Computed values

A substitutional arsenic impurity at the selenium site in MgBeSe2 in I-42d (1-in-16 replacement) was studied in TASK, where its theoretical widest gap near the Fermi level equals 2.748 eV and its theoretical gap between filled and empty levels equals 0.837 eV.

Within AM05, MgCd3S3Se in Cm is found to have a theoretical widest gap near the Fermi level of 1.253 eV and a theoretical gap between filled and empty levels of 1.253 eV.

Within SOGGA, NaAl11N12 in P1 (closely spaced dopants) (remark: doubtful: the moment doesn't fit the electron count, so bands are partly filled on this k-mesh) is found to have a theoretical widest gap near the Fermi level of 3.303 eV and a theoretical gap between filled and empty levels of 0.000 eV.

When AgAlS2 (chalcopyrite, I-42d) is measured, the band gap is 3.13 eV. AgAlS2 in P3m1 was studied in HSE, where its theoretical widest gap near the Fermi level equals 2.842 eV and its theoretical gap between filled and empty levels equals 2.842 eV.

Within AM05, a neutral aluminum vacancy defect (site 2 of 6) in Al6As5Sb in Pm (cell size N_atoms = 24) (remark: doubtful) is found to have a theoretical widest gap near the Fermi level of 0.864 eV.

Within HSE, Ru substituting for Bi (site 2 of 2) in SrBi2O4 in C2/m (1 in 8) is found to have a theoretical widest gap near the Fermi level of 2.276 eV, a theoretical gap between filled and empty levels of 2.276 eV, a net spin moment of the cell of 1 μB and a largest spin moment on one atom of 0.790 μB.

Within HSE, Mo6S7Br in P1 (middle one of the dopant pairs) is found to have a theoretical widest gap near the Fermi level of 0.971 eV and a theoretical gap between filled and empty levels of 0.000 eV.

Within AK13, a substitutional gallium impurity at the manganese site in Ca2MnSe3 in Cmcm (1-in-6 replacement) (remark: doubtful: the moment doesn't fit the electron count, so bands are partly filled on this k-mesh) is found to have a theoretical widest gap near the Fermi level of 1.577 eV and a theoretical gap between filled and empty levels of 0.000 eV.

In the lab, BaZrO3 (Pm-3m) shows a band gap of 5.3 eV (cubic perovskite). Within HSE06@PBE, cubic BaZrO3 in Pm-3m is found to have a theoretical widest gap near the Fermi level of 5.026 eV and a theoretical gap between filled and empty levels of 5.026 eV.

SrCuAs in I41md was studied in r²SCAN, where its theoretical widest gap near the Fermi level equals 0.201 eV and its theoretical gap between filled and empty levels equals 0.201 eV.

Ba substituting for Rb in RbICl in P-1 (1 in 10) was studied in TPSSh, where its theoretical widest gap near the Fermi level equals 1.274 eV, its theoretical gap between filled and empty levels equals 1.274 eV, its net spin moment of the cell equals 1 μB and its largest spin moment on one atom equals 0.357 μB.

Within optB88-vdW, a neutral gallium vacancy defect (site 6 of 6) in Ga2SeS in Cm (cell size N_atoms = 36) is found to have a theoretical widest gap near the Fermi level of 1.305 eV and a theoretical gap between filled and empty levels of 0.000 eV.

Within PBE0, a neutral zirconium vacancy defect in ZrSnS3Se in Cm (cell size N_atoms = 36) is found to have a theoretical widest gap near the Fermi level of 1.767 eV and a theoretical gap between filled and empty levels of 1.767 eV.

Within LDA, Cs2SnBrI3 in Immm is found to have a theoretical widest gap near the Fermi level of 0.962 eV and a theoretical gap between filled and empty levels of 0.962 eV.

Within HSE, a substitutional calcium impurity at the sodium site (site 1 of 2) in Na2SrSnCl6 in R3 (1-in-8 replacement) is found to have a theoretical widest gap near the Fermi level of 3.906 eV, a theoretical gap between filled and empty levels of 0.000 eV, a net spin moment of the cell of 1 μB and a largest spin moment on one atom of 0.118 μB.

Si substituting for C in MnHgC4N4Se4 in I-4 (1 in 8) was studied in HSE (remark: doubtful), where its theoretical widest gap near the Fermi level equals 1.782 eV.

Within HSE, a neutral Ti vacancy in YTiNO2 in I212121 (40-atom cell) (remark: doubtful) is found to have a theoretical widest gap near the Fermi level of 1.432 eV.

Within HSE, a neutral arsenic-on-indium antisite in InGa3PAs3 in Pmm2 (cell size N_atoms = 32) is found to have a theoretical widest gap near the Fermi level of 0.631 eV and a theoretical gap between filled and empty levels of 0.631 eV.

Within HSE, TlIn5S6 in P21/m is found to have a theoretical widest gap near the Fermi level of 1.823 eV and a theoretical gap between filled and empty levels of 1.823 eV.

Mg3Zn4S5Se2 in R3m was studied in WC, where its theoretical widest gap near the Fermi level equals 1.942 eV and its theoretical gap between filled and empty levels equals 1.942 eV.

Within HSE, As substituting for Ge in HfGeO4 in I41/a (25% As) is found to have a theoretical widest gap near the Fermi level of 2.737 eV, a theoretical gap between filled and empty levels of 1.682 eV, a net spin moment of the cell of 1 μB and a largest spin moment on one atom of 0.189 μB.

A neutral magnesium-on-cadmium antisite (site 2 of 2) in Mg3Cd2HgTe6 in Cm (cell size N_atoms = 36) was studied in M06-2X, where its theoretical widest gap near the Fermi level equals 4.260 eV and its theoretical gap between filled and empty levels equals 4.260 eV.

Within HISS+SOC, a substitutional lutetium impurity at the lanthanum site in La2Y2Zr3O12 in R-3 (1-in-4 replacement) is found to have a theoretical widest gap near the Fermi level of 6.530 eV and a theoretical gap between filled and empty levels of 6.530 eV.

Within HSE06+D3(BJ), a substitutional gallium impurity at the tin site (next to 2 S and 4 Se) in Ti2Sn3S4Se6 in P1 (1-in-6 replacement) is found to have a theoretical widest gap near the Fermi level of 0.581 eV and a theoretical gap between filled and empty levels of 0.000 eV.

A substitutional zinc impurity at the cadmium site (site 2 of 2) in AgCd2InS4 in Cm (1-in-8 replacement) was studied in HSE, where its theoretical widest gap near the Fermi level equals 1.293 eV and its theoretical gap between filled and empty levels equals 1.293 eV.

A substitutional barium impurity at the cesium site in CsAuNH3 in C2/c (1-in-8 replacement) was studied in GGA-PBEsol (remark: doubtful), where its theoretical widest gap near the Fermi level equals 0.270 eV.

A substitutional selenium impurity at the tellurium site in ScAgTe2 in P-3m1 (25% Se doping) was studied in M05, where its theoretical widest gap near the Fermi level equals 1.564 eV and its theoretical gap between filled and empty levels equals 1.564 eV.

Within vdW-DF-C09, monoclinic ZnWO4 is found to have a theoretical widest gap near the Fermi level of 2.948 eV and a theoretical gap between filled and empty levels of 2.948 eV.

Within r²SCAN+D3(BJ), a neutral bismuth-on-antimony antisite (site 2 of 4) in Bi2Sb4SeTe8 in P3m1 (cell size N_atoms = 45) is found to have a theoretical widest gap near the Fermi level of 0.348 eV and a theoretical gap between filled and empty levels of 0.348 eV.

Within HSE, a substitutional lead impurity at the antimony site in Na2BiSbTe4 in P2/m (1-in-4 replacement) is found to have a theoretical widest gap near the Fermi level of 1.374 eV and a theoretical gap between filled and empty levels of 0.000 eV.

As measured, undoped ZnSe (sphalerite, F-43m) has a band gap of 2.58 eV (at Γ). Within HSE, a substitutional cadmium impurity at the zinc site in ZnSe (1-in-27 replacement) is found to have a theoretical widest gap near the Fermi level of 2.342 eV and a theoretical gap between filled and empty levels of 2.342 eV.

As measured, MgMoO4 (C2/m) has a band gap of 4.97 eV (single crystal, optical absorption edge). Within HSE12, wolframite-type MgMoO4 in P2/c is found to have a theoretical widest gap near the Fermi level of 4.531 eV and a theoretical gap between filled and empty levels of 4.531 eV.